| crystal | space group | case | experiment | theory | remark | result |
|---|---|---|---|---|---|---|
| zinc-blende InAs | F-43m | - | Debye temperature 247 K (zinc blende) | r2SCAN0 | - | Debye temperature 263 K |
| monoclinic KBaB5O9 | P2_1/c | on the r2SCAN structure | - | LC-ωPBE | - | computed least direct gap 12.43 eV |
| orthorhombic Ba3Tb2P4S16 | Pbcn | on the r2SCAN structure | - | CAM-B3LYP | 4f levels left out | computed least direct gap 6.32 eV |
| trigonal Ni31Si12 | P321 | - | - | r2SCAN+D3 | - | spin moment of Ni 0.00 μB |
| rhombohedral nickel orthotellurate (Ni3TeO6) | R3 | - | volume 10.34 Å³/atom (diffraction) | PBE | - | volume 10.7 Å³/atom |
| tetragonal bismuth oxyselenide (Bi2O2Se) | I4/mmm | on the r2SCAN structure | electronic permittivity 13.3 (single crystal, in the basal plane, infrared reflectivity fit) | r2SCAN with independent particles and r2SCAN's gap | - | electronic permittivity 10.9 |
| chalcopyrite silver gallium sulfide | - | - | volume 21.15 Å³/atom (diffraction) | r2SCAN-L | - | volume 21.7 Å³/atom |
| claudetite (As2O3) | P21/c | - | volume 16.56 Å³/atom (diffraction) | r2SCAN | - | volume 16.3 Å³/atom |
| La5Si3 | I4/mcm | - | volume 28.05 Å³/atom (diffraction) | vdW-DF2 | - | volume 30.4 Å³/atom |
| tetragonal strontium peroxide (SrO2) | I4/mmm | - | c = 6.59 Å (CaC2 type) | r2SCAN | - | lattice constant c 6.679 Å |
| tetragonal Tl2TeBr6 | P4/mnc | - | a = 7.468, c = 10.682 Å (diffraction) | LDA | - | lattice constant a 7.046 Å; lattice constant c 10.810 Å |
| columbite-type magnesium niobate | - | - | formation enthalpy -2576 kJ/mol (powder, DSC heat of reaction of MgO with Nb2O5) | PBEsol | - | formation energy -2.79 eV/atom |
| rock-salt BaSe | Fm-3m | - | bulk modulus 41.5 GPa | vdW-DF3-opt2 | - | bulk modulus 40 GPa |
| Cr2GeC MAX phase | P63/mmc | - | - | PBE | - | elastic constant C33 330 GPa; elastic constant C44 95.0 GPa; elastic constant C66 77.4 GPa |
| α-zinc phosphide | - | - | formation enthalpy -165.3 kJ/mol (298 K) | AM05 | - | formation energy -0.17 eV/atom |
| B1 hafnium nitride | - | - | formation enthalpy -369.3 kJ/mol (298 K) | rVV10 | - | formation energy -1.71 eV/atom |
| C14 TiCr2 | P6_3/mmc | - | - | r2SCAN+D3 | - | isotropic shear modulus 76.2 GPa; isotropic Young's modulus 205 GPa; isotropic Poisson's ratio 0.343; elastic constant C11 344 GPa; elastic constant C12 154 GPa; elastic constant C13 162 GPa |
| tetragonal CsPb2Br5 | - | on the r2SCAN+rVV10 structure | - | G0W0 from r2SCAN, plus r2SCAN's shift by spin-orbit coupling | - | computed least direct gap 4.41 eV |
| zircon-type yttrium arsenate | I4_1/amd | on the r2SCAN structure | - | PBE0 | - | computed least direct gap 6.87 eV |
| tetragonal TlInSe2 | I4/mcm | - | band gap 1.12 eV (thermal gap from electrical transport) | HSE06 | - | computed band gap 1.24 eV |
| szomolnokite (FeSO4·H2O) | C2/c | - | bulk modulus 45.2 GPa (high-pressure XRD) | revPBE+D3, Reuss's bound, as under hydrostatic pressure | D3 may have made this false | bulk modulus 46 GPa |
| CsCl-type thallium iodide | - | - | volume 36.99 Å³/atom (diffraction) | revPBE+D3 | D3 may have made this false | volume 41.0 Å³/atom |
| rhombohedral bismuth | R-3m | - | C33 38.1 GPa (trigonal, single crystal, 293 K, ultrasonic), C44 11.3 GPa (single crystal, 300 K), C66 19.41 GPa (290 K, ultrasonic pulse echo) | rev-vdW-DF2 | - | elastic constant C33 36.9 GPa; elastic constant C44 14.2 GPa; elastic constant C66 25.6 GPa |
| orthorhombic thallium tetrathiophosphate (Tl3PS4) | Pnma | - | volume 26.53 Å³/atom (diffraction) | r2SCANh | - | volume 27.8 Å³/atom |
| alpha-aluminum hydride | - | - | optical gap 3.72 eV (powder, UV-vis diffuse reflectance absorption edge) | PBEsol | - | computed least direct gap 2.50 eV |
| perovskite KNiF3 | Pm-3m | - | shear modulus 45.6 GPa (VRH average of elastic constants of Rousseau et al.), Poisson's ratio 0.273 (perovskite, 298 K, Hill average of measured single-crystal constants, ultrasonic pulse) | HSE06+D3 | - | isotropic shear modulus 46.7 GPa; isotropic Young's modulus 119 GPa; isotropic Poisson's ratio 0.274; elastic constant C11 168 GPa; elastic constant C12 47.1 GPa; elastic constant C13 47.1 GPa |
| tetragonal copper iron sulfide (CuFeS2) | I-42d | - | - | PBE0 | the highest of several in any direction | LO phonon at Γ 399 cm⁻¹ |
| cubic lithium fluoride (LiF) | Fm-3m | - | band gap 14.2 eV (bulk) | BEEF-vdW | - | computed least direct gap 9.11 eV |
| β-AgI | P63mc | - | bulk modulus 24 GPa (295 K) | AM05 | - | bulk modulus 30 GPa |
| gaspéite (nickel carbonate) | - | - | volume 8.98 Å³/atom (diffraction) | PBEsol | - | volume 8.7 Å³/atom |
| scheelite-type barium molybdate | - | - | - | RPBE | - | electronic permittivity 3.32 |
| L12 ZrRh3 | - | - | - | HSE06+D3 | - | bulk modulus 267 GPa |